1. rhombohedral LaMnO₃, spin-polarized, FM: PBE+U maximum local spin moment 3.872 μ_B [experimental value: LaMnO3 (Pnma): ordered moment = 3.7 μB (for Mn)]
2. InScN2 (R3m): PET-OMat-S (machine-learned potential) elastic tensor component C44 36.71 GPa
3. Hg₇ZnSe₃Te₅ (R3m, #160), (0001) biaxial strain, ε_∥ = +2.25%, ε_⊥ = 0: DFT (PBEsol) E(ε) − E(0) 9.686 meV atom⁻¹, avg. in-plane stress (+ = tension) 2.103 GPa
4. Sn₂BiTaO₆ (R3̄, #148): DFT (PBEsol) hole conductivity effective mass (directional harmonic mean) 0.542 m₀
5. ZrI₄ (P4̄3m, #215), -2% equibiaxial strain in (001): DFT-LDA (remark: doubtful) conduction-band effective mass 1.72 m₀
6. Bi₄NO₄I (C2/m, #12): HSE06 hybrid DFT computed minimum direct energy gap 1.037 eV
7. α-quartz SiO₂ (P3₂21, #154), +1% [0001] uniaxial strain: DFT (PBE) ε(0) 4.6 [experimental value: unstrained SiO2 (quartz, P3121): static permittivity = 4.5 (at 1.8 GHz)]
8. Sc₆InAlN₈ (P4̄2m, #111): DFT (PBEsol) hole conductivity effective mass (directional harmonic mean) 2.972 m₀
9. WSi2 (P6/mmm): DFT (PBEsol) cell volume per atom 13.7 Å3/atom [experimental value: WSi2 (I4/mmm): volume = 13.48 Å³/atom (diffraction)]
10. ordered CoGe₀.₂₅Si₀.₇₅ (P2₁, #4), +0.5% [001] uniaxial strain: DFT (PBEsol) distance from Ge to its farthest first-shell neighbor 2.806 Å, mean transverse strain ε_trans -0.139 %
11. Mg₄HfSiO₈ (C2/m, #12): DFT (PBE) ε(0) 14.4
12. ordered Mg₀.₅Zn₀.₅O (Pmc2₁, #26), +2% [100] uniaxial strain: DFT (PBEsol) cell volume per atom 11.9 Å3/atom